K₂Li₂ZrSe₄ in C222 / r2SCAN meta-GGA / density: 3.200 g/cm³ / mean distance to the nearest neighbour: 2.778 Å / lattice constant a: 6.191 Å / lattice constant b: 13.56 Å / lattice constant c: 6.168 Å / mean distance from K to its 16 nearest neighbours: 3.884 Å
Ta₂SiC in Immm / r2SCAN meta-GGA / density: 11.40 g/cm³ / mean distance to the nearest neighbour: 2.243 Å / lattice constant a: 2.979 Å / lattice constant b: 5.245 Å / lattice constant c: 7.494 Å / mean distance from the Ta site to its 2 nearest neighbours: 2.077 Å
GaAl₄N₅ in R3m / r2SCAN meta-GGA / density: 3.873 g/cm³ / mean distance to the nearest neighbour: 1.894 Å / lattice constant a: 3.108 Å / lattice constant c: 38.08 Å / mean distance from the N site to its 4 nearest neighbours: 1.904 Å
MoPt₂ in Fd3̄m / r2SCAN meta-GGA / density: 16.86 g/cm³ / mean distance to the nearest neighbour: 2.716 Å / lattice constant a: 7.263 Å / mean distance from the Pt site to its 6 nearest neighbours: 2.568 Å
SrPtWO₆ in P312 / r2SCAN meta-GGA / density: 7.343 g/cm³ / mean distance to the nearest neighbour: 2.003 Å / lattice constant a: 5.254 Å / lattice constant c: 5.322 Å / mean distance from the Sr site to its 6 nearest neighbours: 2.531 Å
Y₄Sc₂WO₁₂ in P1 / HSE06 hybrid DFT / density: 5.623 g/cm³ / mean distance to the nearest neighbour: 2.034 Å / lattice constant a: 6.269 Å / lattice constant b: 6.299 Å / lattice constant c: 6.395 Å / mean distance from Sc to its 6 nearest neighbours: 2.170 Å
GeZr₃O₈ in I4̄2m / r2SCAN meta-GGA / density: 5.968 g/cm³ / mean distance to the nearest neighbour: 1.944 Å / lattice constant a: 5.015 Å / lattice constant c: 10.49 Å / mean distance from the Ge site to its 4 nearest neighbours: 1.776 Å; vs expt.: a = 5.005, c = 10.55 Å (neutron diffraction)
Ga3Al2Bi4Sb in P1 / r2SCAN meta-GGA / density: 6.435 g/cm³ / mean distance to the nearest neighbour: 2.711 Å / lattice constant a: 6.317 Å / lattice constant b: 7.736 Å / lattice constant c: 7.736 Å / mean distance from Sb to its 4 nearest neighbours: 2.676 Å
YLu₂F₃Br₆ in C2/m / r2SCAN+D3(BJ) / density: 4.870 g/cm³ / mean distance to the nearest neighbour: 2.436 Å / lattice constant a: 5.857 Å / lattice constant b: 12.94 Å / lattice constant c: 9.101 Å / β of the conventional cell: 105.5 °
antiperovskite Li₃SeF / HSE06 hybrid DFT / density: 3.181 g/cm³ / mean distance to the nearest neighbour: 2.143 Å / lattice constant a: 3.958 Å / mean distance from the Li site to its 2 nearest neighbours: 1.979 Å
CdCN2 in R-3m / r2SCAN meta-GGA / density: 4.754 g/cm³ / mean distance to the nearest neighbour: 1.517 Å / lattice constant a: 3.556 Å / lattice constant c: 14.58 Å / mean distance from Cd to its 6 nearest neighbours: 2.378 Å; vs expt.: a = 3.532, c = 14.555 Å (diffraction)
ZnCd3O2S2 in C2 / HSE06 hybrid DFT / density: 5.462 g/cm³ / mean distance to the nearest neighbour: 2.165 Å / lattice constant a: 11.62 Å / lattice constant b: 5.406 Å / lattice constant c: 5.334 Å / β of the conventional cell: 115.1 °
B3 AlSb, uniaxially strained by +1% along [110] / r2SCAN meta-GGA / density: 4.158 g/cm³ / mean distance to the nearest neighbour: 2.678 Å / shortest distance from Al to its first shell of neighbours: 2.678 Å / longest distance from Al to its first shell of neighbours: 2.686 Å / mean transverse strain: -0.246 %; vs expt.: unstrained AlSb (cubic, F-43m): density = 4.26 g/cm³ (298 K)
YRu₂Sb₂ in I4/mmm / r2SCAN meta-GGA / density: 8.467 g/cm³ / mean distance to the nearest neighbour: 2.726 Å / lattice constant a: 4.388 Å / lattice constant c: 10.89 Å / mean distance from the Y site to its 16 nearest neighbours: 3.453 Å
Cu3Zn2Al in Cmmm / r2SCAN meta-GGA / density: 7.672 g/cm³ / mean distance to the nearest neighbour: 2.534 Å / lattice constant a: 4.148 Å / lattice constant b: 12.44 Å / mean distance from the Cu site to its first shell of neighbours: 2.615 Å
In2B2AsP3 in P3m1 / r2SCAN meta-GGA / density: 4.719 g/cm³ / mean distance to the nearest neighbour: 2.125 Å / lattice constant a: 3.113 Å / lattice constant c: 17.57 Å / mean distance from the B site to its 4 nearest neighbours: 1.939 Å
Mn₄C₅ in I4/m / r2SCAN meta-GGA / density: 5.599 g/cm³ / mean distance to the nearest neighbour: 1.960 Å / lattice constant a: 6.419 Å / lattice constant c: 4.029 Å / mean distance from the Mn site to its 6 nearest neighbours: 2.020 Å
Y₂AlSi₂ in Immm / r2SCAN meta-GGA / density: 4.255 g/cm³ / mean distance to the nearest neighbour: 2.686 Å / lattice constant a: 4.077 Å / lattice constant b: 5.710 Å / lattice constant c: 8.750 Å; vs expt.: a = 4.05, b = 5.748, c = 8.663 Å (diffraction, on the paper's own axes)
KBaSb in F4̄3m / r2SCAN meta-GGA / density: 3.530 g/cm³ / mean distance to the nearest neighbour: 3.572 Å / lattice constant a: 8.248 Å / mean distance from the Sb site to its 8 nearest neighbours: 3.572 Å
Fe₄HfSi₃ in P4/mmm / r2SCAN meta-GGA / density: 8.873 g/cm³ / mean distance to the nearest neighbour: 2.424 Å / lattice constant a: 3.990 Å / lattice constant c: 5.715 Å / mean distance from the Hf site to its 8 nearest neighbours: 2.519 Å
BaAuZn₂Si in I4mm / r2SCAN meta-GGA / density: 7.659 g/cm³ / mean distance to the nearest neighbour: 2.745 Å / lattice constant a: 4.417 Å / lattice constant c: 10.96 Å / mean distance from the Zn site to its 4 nearest neighbours: 2.631 Å
ScPdCu3Ni in R3m / r2SCAN meta-GGA / density: 8.412 g/cm³ / mean distance to the nearest neighbour: 2.536 Å / lattice constant a: 4.807 Å / lattice constant c: 11.86 Å / mean distance from Ni to its 6 nearest neighbours: 2.415 Å / mean distance from Cu to its 6 nearest neighbours: 2.407 Å
Tl2In3Cl2Br3 in Cm / r2SCAN meta-GGA / density: 5.038 g/cm³ / mean distance to the nearest neighbour: 3.227 Å / lattice constant a: 15.38 Å / lattice constant b: 4.655 Å / lattice constant c: 11.22 Å / β of the conventional cell: 119.1 °
LaPt₃P in P4mm / DFT (PBEsol) / density: 14.00 g/cm³ / mean distance to the nearest neighbour: 2.461 Å / lattice constant a: 4.048 Å / lattice constant c: 5.466 Å / mean distance from the La site to its 16 nearest neighbours: 3.246 Å